Within GGA-PBEsol, trigonal WSiC$_{2}$ (space group #156) (P3m1 site ordering, fraction of unlike pairs = 38%) is found to have a volume of 11 Å³ per atom.

LiMgPdAu (space group F-43m) was studied in GGA-PBE, where its calculated band gap equals 0.0 eV.

Within GGA-PBEsol, rhombohedral Be$_{3}$Ti (space group #166) (+1.6% axial strain in the [11$\bar{2}$0] direction) is found to have a net magnetic moment of 0.2 μB per atom.

orthorhombic PbZrO$_{3}$ (space group #38) (+2.4% biaxial (001) strain at constant perpendicular cell length) was studied in HSEsol, where its calculated smallest direct gap equals 3.902 eV.

L12 Fe$_{3}$Pt (space group #221) was studied in WC, where its net magnetic moment equals 2.1 μB per atom. Experimentally, it has a saturation moment per atom of 2.2 μB (Cu3Au (L1_2) type, ordered, extrapolated to 0 K, magnetization).

Within r²SCAN, monoclinic Sc$_{2}$GeHfO$_{7}$ (space group #8) (+1% biaxial strain parallel to (001)) is found to have a mean electron effective mass of 1.78 electron masses.

Within HSE06@PBE, alpha-MoCl$_{3}$ (-1.2% biaxial strain parallel to (001)) is found to have a largest spin moment on one atom of 1.487 μB.

Within GGA-PBEsol, Ti2RhAl (space group P4/mmm) is found to have a volume of 15 Å³ per atom.

Within SevenNet-l3i5+D3(BJ) (machine-learned potential), orthorhombic InGaPAs (space group #25) (-1.2% axial strain in the [010] direction) is found to have a volume of 24 Å³ per atom.

orthorhombic ordered Cd$_{0.8}$Hg$_{0.2}$Te (space group #44) (+1% axial strain in the [100] direction) was studied in r²SCAN, where its lattice constant a equals 4.690 Å, its lattice constant b equals 23.20 Å, its lattice constant c equals 6.511 Å, its density equals 6.038 g/cm³, its mean distance to the nearest neighbour equals 2.841 Å and its shortest distance from Cd to its first shell of neighbours equals 2.839 Å.

monoclinic TiGe$_{2}$O$_{6}$ (space group #5) was studied in r²SCAN, where its mean electron effective mass equals 1.65 electron masses.

Within GGA-PBE, alpha-quartz SiO$_{2}$ (space group #152) is found to have a formation energy of -2.7 eV per atom. When SiO2 (P3121) is measured, the formation enthalpy is -910.9 kJ/mol (low quartz (α-quartz), 298 K).

Within GFN1-xTB (tight binding), 27R-SiC (+1% biaxial strain parallel to (0001)) is found to have a calculated band gap of 2.3 eV. Measurements on unstrained SiC (hexagonal, P63mc) find a band gap of 3.26 eV.

trigonal Ga$_{2}$AlPSb$_{2}$ (space group #156) was studied in PET-MAD-S 1.6 (machine-learned potential), where its formation energy equals -0.3 eV per atom.

trigonal WNbS$_{2}$Se$_{2}$ (space group #156) was studied in optB88-vdW, where its density of states within about 0.2 eV of the Fermi level equals 0.473 states/eV per atom.

wurtzite InN (space group #186) (+0.5% biaxial strain parallel to (11$\bar{2}$0)) was studied in GFN1-xTB (tight binding), where its volume equals 18 Å³ per atom. In the lab, unstrained InN (P63mc) shows a volume of 15.39 Å³/atom (diffraction).